Computed values

Within r²SCAN+rVV10, bismuth aluminum oxide (BiAlO3) in R-3, No. 148 is found to have a ΔE_f of -2.31 eV/atom.
Within r²SCAN+rVV10, TiP2O6F2 in P-3, No. 147 is found to have a ΔE_f of -2.83 eV/atom.
Within r2SCAN, a random solid solution of GdLaSn2O7 in Fd-3m, No. 227 is found to have a ΔE_f of -2.81 eV/atom.
calcium copper oxide (CaCu2O4) in I41/a, No. 88 was studied in r2SCAN, where its ΔE_f equals -1.50 eV/atom.
Within r²SCAN+rVV10, a random solid solution of In0.244Al0.756As in F-43m, No. 216 is found to have a ΔE_f of -0.54 eV/atom.
Within r2SCAN, a random solid solution of LaCu0.5Rh0.5Ge2 in Cmcm, No. 63 is found to have a ΔE_f of -0.81 eV/atom.
Within r²SCAN+rVV10, a random solid solution of Cu2GeTe2.267S0.733 in Imm2, No. 44 is found to have a ΔE_f of -0.14 eV/atom.
A random solid solution of LuV0.25As0.75O4 in I41/amd, No. 141 was studied in r2SCAN, where its ΔE_f equals -2.75 eV/atom.
Within r²SCAN+rVV10, the Ba-Sr-Ir compound BaSr3Ir in Cmc21, No. 36 is found to have a ΔE_f of -0.15 eV/atom.
Within r2SCAN, Sc2AsSe in R-3m, No. 166 is found to have a ΔE_f of -1.76 eV/atom.
Within r2SCAN, zinc zirconium oxide (ZnZrO3) in R-3c, No. 167 is found to have a ΔE_f of -2.80 eV/atom.
KReO2F4 in P-421m, No. 113 was studied in r²SCAN+rVV10, where its ΔE_f equals -2.44 eV/atom.
Within r²SCAN+rVV10, Eu2O(OH)2 in P-3m1 is found to have a ΔE_f of -2.24 eV/atom.
Within r2SCAN, a random solid solution of Sr0.5Ca1.5CuO3 in Immm, No. 71 is found to have a ΔE_f of -2.38 eV/atom.
A random solid solution of Hf0.733Mg0.267Rh in Pm-3m, No. 221 was studied in r2SCAN (remark: The cell didn't keep the structure that is given, since it was strained by 5%, so its values are those of a distorted form), where its ΔE_f equals -0.89 eV/atom.
CrB-type NiB was studied in r2SCAN, where its ΔE_f equals -0.24 eV/atom. Experimentally, it has a formation enthalpy of -46 kJ/mol, or -0.2384 eV/atom (quoted from thermochemical reference data).
AgHI2 in Pccm was studied in r²SCAN+rVV10, where its ΔE_f equals -0.09 eV/atom.
Within r2SCAN, a random solid solution of Cr0.75Ta0.25B2 in P6/mmm, No. 191 is found to have a ΔE_f of -0.42 eV/atom.
magnesium rhodium fluoride (MgRhF6) in C2/m, No. 12 was studied in r²SCAN+rVV10, where its ΔE_f equals -2.49 eV/atom.
Within r2SCAN, a random solid solution of Ta0.75Mo0.25 in Im-3m, No. 229 is found to have a ΔE_f of -0.08 eV/atom.
TlP2 in P21/c was studied in r²SCAN+rVV10, where its ΔE_f equals -0.05 eV/atom.
Al4SbAs3 in P-43m, No. 215 was studied in r²SCAN+rVV10, where its ΔE_f equals -0.48 eV/atom.
Within r2SCAN, double perovskite Ca3WO6 is found to have a ΔE_f of -3.06 eV/atom. Experiment gives it a formation enthalpy of -2930.5 kJ/mol (298 K).
Within r²SCAN+rVV10, a random solid solution of Pb0.745Ba0.255S in Fm-3m, No. 225 is found to have a ΔE_f of -1.11 eV/atom.